Simulation summary

DFT-PBEsol run on demicheleite-(Br) (bismuth thiobromide) finished: cell volume per atom = 26.8 Å³/atom; vs lab value: volume 26.00 Å³/atom (diffraction)
BLYP run on Bi2O6Sr [#162] finished: cell volume per atom = 17.3 Å³/atom; vs lab value: volume 15.77 Å³/atom (diffraction)
PBE+D3 run on jadarite (B3HLiNaO8Si) finished: cell volume per atom = 9.9 Å³/atom; vs lab value: volume 9.90 Å³/atom (298 K, diffraction)
B3LYP run on yttrium nickel borocarbide [#139] finished: cell volume per atom = 11.0 Å³/atom
r2SCAN+D4 run on Ag2I4MoO14 [#15] finished: cell volume per atom = 14.4 Å³/atom; vs lab value: volume 14.80 Å³/atom (293 K, diffraction)
OFR2 run on Al3Pt2 [#164] finished: cell volume per atom = 15.8 Å³/atom
r2SCANh run on chloropyromorphite (lead chloride phosphate) finished: cell volume per atom = 15.2 Å³/atom; vs lab value: volume 15.09 Å³/atom (diffraction)
PET-OMat (a learned potential that was trained on PBE), at its own relaxed structure and not DFT's run on ThSi2 [P6/mmm] finished: cell volume per atom = 20.5 Å³/atom; vs lab value: volume 19.35 Å³/atom (diffraction)
DFT-PBEsol run on rocksalt europous oxide finished: cell volume per atom = 15.3 Å³/atom; vs lab value: volume 17.01 Å³/atom (diffraction)
HSE06+D3 run on Bi4O3(BO3)2 [P21/c] finished: cell volume per atom = 13.2 Å³/atom; vs lab value: volume 13.55 Å³/atom (diffraction)
DFT-r2SCAN run on YAl2 [Fd-3m] finished: cell volume per atom = 20.2 Å³/atom
MS2 run on mullite-type BiMn2O5 finished: cell volume per atom = 11.5 Å³/atom; vs lab value: volume 11.59 Å³/atom (diffraction)
rVV10 run on iodine(I) chloride [#14] finished: cell volume per atom = 33.5 Å³/atom; vs lab value: volume 35.72 Å³/atom (diffraction)
DFT-r2SCAN run on CeRu4P12 [Im-3] finished: cell volume per atom = 15.4 Å³/atom
DFT-PBE run on lanthanum copper oxyselenide [#129] finished: cell volume per atom = 18.4 Å³/atom; vs lab value: volume 18.19 Å³/atom (diffraction)
AM05 run on L12 PdAu3 [Pm-3m] finished: cell volume per atom = 16.3 Å³/atom
MACE-MPA-0 (a learned potential that was trained on PBE), at its own relaxed structure and not DFT's run on CrB-type PtZr finished: cell volume per atom = 19.4 Å³/atom; vs lab value: PtZr (Pm-3m): volume 18.13 Å³/atom (diffraction)
DFT-r2SCAN run on disodium peroxide [#189] finished: cell volume per atom = 12.1 Å³/atom; vs lab value: volume 12.40 Å³/atom (diffraction)
DFT-r2SCAN run on CuMg2 [#70] finished: cell volume per atom = 17.6 Å³/atom; vs lab value: volume 18.22 Å³/atom (diffraction)
B3LYP run on B5BaKO9 [#14] finished: cell volume per atom = 13.0 Å³/atom; vs lab value: volume 12.29 Å³/atom (296 K, diffraction)
DFT (LDA) run on L12 LaPd3 [#221] finished: cell volume per atom = 17.4 Å³/atom; vs lab value: volume 18.89 Å³/atom (diffraction)
vdW-DF-cx run on cadmium thiogallate (CdGa2S4) finished: cell volume per atom = 22.2 Å³/atom; vs lab value: volume 22.37 Å³/atom (diffraction)
MS2 run on GeP4Rb4S12 [#15] finished: cell volume per atom = 28.8 Å³/atom; vs lab value: volume 27.35 Å³/atom (293 K, diffraction)
r2SCAN+rVV10 run on CdS4Sc2 [#227] finished: cell volume per atom = 22.1 Å³/atom
revPBE+D3 run on C2CoLu [#38] finished: cell volume per atom = 11.1 Å³/atom
PBE+D3 run on C15 ScAl2 [Fd-3m] finished: cell volume per atom = 17.5 Å³/atom
DFT-PBE run on chalcopyrite lithium gallium ditelluride finished: cell volume per atom = 30.8 Å³/atom
DFT-r2SCAN run on germanium finished: cell volume per atom = 22.8 Å³/atom; vs lab value: volume 22.63 Å³/atom (diffraction)
optB88-vdW run on Th7Rh3 [P63mc] finished: cell volume per atom = 27.5 Å³/atom; vs lab value: volume 27.40 Å³/atom (diffraction)
r2SCAN+D4 run on monocalcium gallate [#33] finished: cell volume per atom = 12.9 Å³/atom; vs lab value: volume 12.69 Å³/atom (diffraction)
r2SCAN0 run on fluorite zirconium oxide finished: cell volume per atom = 10.8 Å³/atom; vs lab value: volume 10.99 Å³/atom (diffraction)
B3LYP run on B1 barium monotelluride finished: cell volume per atom = 45.8 Å³/atom; vs lab value: volume 42.62 Å³/atom (diffraction)